Simulation summary

We ran rVV10 on Cr2Se2ClI in Pmm2 and found that its modulus of rigidity (Hill average) is 21.71 GPa, its E_VRH is 53.21 GPa, its largest atomic spin magnetic moment is 2.917 μB and its Poisson's ratio (Voigt–Reuss–Hill average) is 0.226.
We ran PBEsol on Cs2KIrH6 in Fm-3m and found that its modulus of rigidity (Hill average) is 12.85 GPa, its E_VRH is 32.94 GPa, its elastic stiffness c11 is 38.01 GPa, its elastic stiffness c12 is 18.69 GPa and its elastic stiffness c44 is 15.56 GPa.
When MnCrFe4Pt2Pd4 in P-1 is calculated with PET-OMat-S (machine-learned potential), the modulus of rigidity (Hill average) is 72.53 GPa, the E_VRH is 185.6 GPa, the max. Γ phonon freq. (computed cell) is 238.0 cm-1, the mixing enthalpy with respect to C2/m MnFe2PtPd2 and C2/m CrFe2PtPd2 is -0.362 meV per atom, the Poisson's ratio (Voigt–Reuss–Hill average) is 0.280 and the speed of sound (longitudinal, polycrystalline) is 4.606 km s⁻¹.
We ran PET-OMAD-S (machine-learned potential) on copper(II) sulphide in F-43m and found that its modulus of rigidity (Hill average) is 14.96 GPa, its E_VRH is 42.59 GPa, its elastic stiffness c11 is 101.7 GPa, its elastic stiffness c12 is 89.12 GPa, its elastic stiffness c44 is 26.31 GPa and its Poisson's ratio (Voigt–Reuss–Hill average) is 0.424.
We ran PBEsol on Y3InIr4O14 in R-3m and found that its modulus of rigidity (Hill average) is 90.08 GPa, its E_VRH is 236.9 GPa, its max. Γ phonon freq. (computed cell) is 720.9 cm-1, its mixing enthalpy with respect to Fd-3m Y2Ir2O7 and Fd-3m In2Ir2O7 is -3.049 meV per atom, its Poisson's ratio (Voigt–Reuss–Hill average) is 0.315 and its speed of sound (longitudinal, polycrystalline) is 6.116 km s⁻¹.
We ran SevenNet-0 (machine-learned potential) on Cu3Nb2O8 in P-1 (remark: not the ground state) and found that its modulus of rigidity (Hill average) is 34.28 GPa, its E_VRH is 88.79 GPa, its Poisson's ratio (Voigt–Reuss–Hill average) is 0.295, its speed of sound (longitudinal, polycrystalline) is 4.730 km s⁻¹, its isotropic aggregate V_S is 2.550 km s⁻¹ and its θ_D from the mean sound velocity is 367.9 K.
We ran MACE-MPA-0 (machine-learned potential) on SrBi2HfS6 in R3 and found that its modulus of rigidity (Hill average) is 14.35 GPa, its E_VRH is 39.41 GPa, its elastic stiffness c11 is 70.04 GPa, its elastic stiffness c12 is 49.54 GPa, its elastic stiffness c13 is 38.78 GPa and its elastic stiffness c33 is 73.22 GPa.
When LaGaTeSe in Pm is calculated with r2SCAN, the modulus of rigidity (Hill average) is 31.75 GPa, the E_VRH is 79.05 GPa, the Poisson's ratio (Voigt–Reuss–Hill average) is 0.245, the speed of sound (longitudinal, polycrystalline) is 3.873 km s⁻¹, the isotropic aggregate V_S is 2.251 km s⁻¹ and the θ_D from the mean sound velocity is 246.3 K.
When Sr5O4 in I4/m is calculated with SevenNet-0 (machine-learned potential), the modulus of rigidity (Hill average) is 31.69 GPa, the E_VRH is 79.86 GPa, the elastic stiffness c11 is 93.09 GPa, the elastic stiffness c12 is 34.39 GPa, the elastic stiffness c13 is 34.43 GPa and the elastic stiffness c33 is 107.7 GPa.
When Sr2SiGeH12 in R-3m is calculated with PET-OMAD-S (machine-learned potential), the modulus of rigidity (Hill average) is 23.19 GPa, the E_VRH is 59.01 GPa, the elastic stiffness c11 is 80.03 GPa, the elastic stiffness c12 is 27.30 GPa, the elastic stiffness c13 is 9.42 GPa and the elastic stiffness c33 is 141.8 GPa.
We ran SevenNet-l3i5 (machine-learned potential) on Ni2Pt2Ag5 in Immm and found that its modulus of rigidity (Hill average) is 30.46 GPa, its E_VRH is 84.39 GPa, its max. Γ phonon freq. (computed cell) is 179.3 cm-1, its mixing enthalpy with respect to I4/mmm Ni4Ag5 and I4/mmm Pt4Ag5 is -37.12 meV per atom, its Poisson's ratio (Voigt–Reuss–Hill average) is 0.385 and its speed of sound (longitudinal, polycrystalline) is 3.680 km s⁻¹.
When SrAuP in P-6m2 is calculated with MACE-MPA-0 (machine-learned potential), the modulus of rigidity (Hill average) is 33.02 GPa, the E_VRH is 84.45 GPa, the elastic stiffness c11 is 126.0 GPa, the elastic stiffness c12 is 53.64 GPa, the elastic stiffness c13 is 35.12 GPa and the elastic stiffness c33 is 87.76 GPa.
When Ni3Al (Pm-3m) is measured, the shear modulus is 77.3 GPa (L1_2), the Young's modulus is 201 GPa (γ', polycrystalline average), the C11 is 223 GPa (L1_2, single crystal, 298 K), the C12 is 148 GPa (γ'), the C44 is 125 GPa (quoted from Yoo) and the Poisson's ratio is 0.308 (γ', polycrystalline average). When gamma′-Ni3Al in Pm-3m is calculated with EAM (force field), the modulus of rigidity (Hill average) is 43.52 GPa, the E_VRH is 115.8 GPa, the elastic stiffness c11 is 146.2 GPa, the elastic stiffness c12 is 98.27 GPa, the elastic stiffness c44 is 64.85 GPa and the Poisson's ratio (Voigt–Reuss–Hill average) is 0.331.
We ran MACE-MPA-0 (machine-learned potential) on Ir2CoNi in I4/mmm and found that its modulus of rigidity (Hill average) is 153.1 GPa, its E_VRH is 392.2 GPa, its elastic stiffness c11 is 464.0 GPa, its elastic stiffness c12 is 217.6 GPa, its elastic stiffness c13 is 224.2 GPa and its elastic stiffness c33 is 424.2 GPa.
When Li14MnCuO9 in P3 is calculated with PET-OMat-S (machine-learned potential), the modulus of rigidity (Hill average) is 38.91 GPa, the E_VRH is 100.1 GPa, the max. Γ phonon freq. (computed cell) is 641.4 cm-1, the mixing enthalpy with respect to P-3 Li14Mn2O9 and P-3 Li14Cu2O9 is 3.985 meV per atom, the Poisson's ratio (Voigt–Reuss–Hill average) is 0.286 and the speed of sound (longitudinal, polycrystalline) is 7.164 km s⁻¹.
We ran MACE-MPA-0 (machine-learned potential) on ScTi3In3 in P6_3/m and found that its modulus of rigidity (Hill average) is 29.82 GPa, its E_VRH is 79.79 GPa, its elastic stiffness c11 is 127.5 GPa, its elastic stiffness c12 is 66.63 GPa, its elastic stiffness c13 is 55.54 GPa and its elastic stiffness c33 is 128.3 GPa.
We ran MACE-MPA-0 (machine-learned potential) on Pd3Te in I-4 and found that its modulus of rigidity (Hill average) is 11.60 GPa, its E_VRH is 33.74 GPa, its elastic stiffness c11 is 133.9 GPa, its elastic stiffness c12 is 117.7 GPa, its elastic stiffness c13 is 114.4 GPa and its elastic stiffness c33 is 134.3 GPa.
When CrWMn2Rh12 in I4/mmm is calculated with PET-OMat-S (machine-learned potential), the modulus of rigidity (Hill average) is 133.2 GPa, the E_VRH is 333.9 GPa, the max. Γ phonon freq. (computed cell) is 240.0 cm-1, the mixing enthalpy with respect to P4/mmm CrMnRh6 and P4/mmm WMnRh6 is -3.061 meV per atom, the Poisson's ratio (Voigt–Reuss–Hill average) is 0.253 and the speed of sound (longitudinal, polycrystalline) is 5.840 km s⁻¹.
We ran MACE-MPA-0 (machine-learned potential) on Mg3Hf2TiPd6 in Cmmm and found that its modulus of rigidity (Hill average) is 28.84 GPa, its E_VRH is 77.59 GPa, its max. Γ phonon freq. (computed cell) is 257.9 cm-1, its Poisson's ratio (Voigt–Reuss–Hill average) is 0.345, its speed of sound (longitudinal, polycrystalline) is 3.676 km s⁻¹ and its isotropic aggregate V_S is 1.787 km s⁻¹.
We ran MACE-MPA-0 (machine-learned potential) on YTi2Ru3 in P4/mmm and found that its modulus of rigidity (Hill average) is 67.48 GPa, its E_VRH is 178.0 GPa, its elastic stiffness c11 is 338.9 GPa, its elastic stiffness c12 is 67.08 GPa, its elastic stiffness c13 is 96.41 GPa and its elastic stiffness c33 is 281.5 GPa.
We ran PET-OMAD-S (machine-learned potential) on TaNb2C3 in P4/nmm and found that its modulus of rigidity (Hill average) is 143.1 GPa, its E_VRH is 367.2 GPa, its elastic stiffness c11 is 464.4 GPa, its elastic stiffness c12 is 251.0 GPa, its elastic stiffness c13 is 134.6 GPa and its elastic stiffness c33 is 569.5 GPa.
We ran PET-OMat-S (machine-learned potential) on Ca3AuIn3Ge2 in P-62m and found that its modulus of rigidity (Hill average) is 32.99 GPa, its E_VRH is 81.32 GPa, its elastic stiffness c11 is 90.13 GPa, its elastic stiffness c12 is 27.07 GPa, its elastic stiffness c13 is 31.44 GPa and its elastic stiffness c33 is 96.65 GPa.
When Ti2CAs in P6_3/mmc is calculated with PET-MAD-S 1.6 (machine-learned potential), the modulus of rigidity (Hill average) is 125.8 GPa, the E_VRH is 298.0 GPa, the elastic stiffness c11 is 285.2 GPa, the elastic stiffness c12 is 75.63 GPa, the elastic stiffness c13 is 94.05 GPa and the elastic stiffness c33 is 325.4 GPa.
We ran HSE06 on CsAsS3 in Immm and found that its modulus of rigidity (Hill average) is 3.04 GPa, its E_VRH is 7.97 GPa, its Poisson's ratio (Voigt–Reuss–Hill average) is 0.309, its speed of sound (longitudinal, polycrystalline) is 1.934 km s⁻¹, its isotropic aggregate V_S is 1.017 km s⁻¹ and its θ_D from the mean sound velocity is 104.2 K.
When Mg3Zn2Sn in P4/mmm is calculated with PET-MAD-S 1.6 (machine-learned potential), the modulus of rigidity (Hill average) is 15.45 GPa, the E_VRH is 41.83 GPa, the elastic stiffness c11 is 65.98 GPa, the elastic stiffness c12 is 33.57 GPa, the elastic stiffness c13 is 42.47 GPa and the elastic stiffness c33 is 59.00 GPa.
When NaLiTe in P4/nmm is calculated with PET-OMAD-S (machine-learned potential), the modulus of rigidity (Hill average) is 14.52 GPa, the E_VRH is 36.16 GPa, the elastic stiffness c11 is 48.35 GPa, the elastic stiffness c12 is 7.76 GPa, the elastic stiffness c13 is 15.07 GPa and the elastic stiffness c33 is 40.47 GPa.
We ran MACE-MPA-0 (machine-learned potential) on La5SiTe4 in I4/m and found that its modulus of rigidity (Hill average) is 27.32 GPa, its E_VRH is 69.66 GPa, its elastic stiffness c11 is 110.6 GPa, its elastic stiffness c12 is 29.10 GPa, its elastic stiffness c13 is 13.24 GPa and its elastic stiffness c33 is 132.5 GPa.
When Ga2PbBr6 in R3 is calculated with MACE-MPA-0+D3(BJ) (machine-learned potential), the modulus of rigidity (Hill average) is 5.55 GPa, the E_VRH is 13.73 GPa, the elastic stiffness c11 is 18.02 GPa, the elastic stiffness c12 is 5.02 GPa, the elastic stiffness c13 is 2.63 GPa and the elastic stiffness c33 is 21.54 GPa.
When V3W5 in P4/mmm is calculated with MACE-MPA-0 (machine-learned potential), the modulus of rigidity (Hill average) is 97.85 GPa, the E_VRH is 265.5 GPa, the elastic stiffness c11 is 484.7 GPa, the elastic stiffness c12 is 207.1 GPa, the elastic stiffness c13 is 222.5 GPa and the elastic stiffness c33 is 503.1 GPa.
We ran PET-OMat-S (machine-learned potential) on Co3AlSi5 in C2/c and found that its modulus of rigidity (Hill average) is 68.62 GPa, its E_VRH is 177.0 GPa, its Poisson's ratio (Voigt–Reuss–Hill average) is 0.290, its speed of sound (longitudinal, polycrystalline) is 6.962 km s⁻¹, its isotropic aggregate V_S is 3.788 km s⁻¹ and its θ_D from the mean sound velocity is 531.3 K.
When cobalt phosphoselenide in Pca2_1 is calculated with MACE-MPA-0 (machine-learned potential), the modulus of rigidity (Hill average) is 99.91 GPa, the E_VRH is 244.7 GPa, the Poisson's ratio (Voigt–Reuss–Hill average) is 0.225, the speed of sound (longitudinal, polycrystalline) is 6.673 km s⁻¹, the isotropic aggregate V_S is 3.977 km s⁻¹ and the θ_D from the mean sound velocity is 533.9 K.
We ran r2SCAN on CuHg2AlSe4 in I-4 and found that its modulus of rigidity (Hill average) is 20.78 GPa, its E_VRH is 55.80 GPa, its elastic stiffness c11 is 77.25 GPa, its elastic stiffness c12 is 51.57 GPa, its elastic stiffness c13 is 50.48 GPa and its elastic stiffness c33 is 72.45 GPa.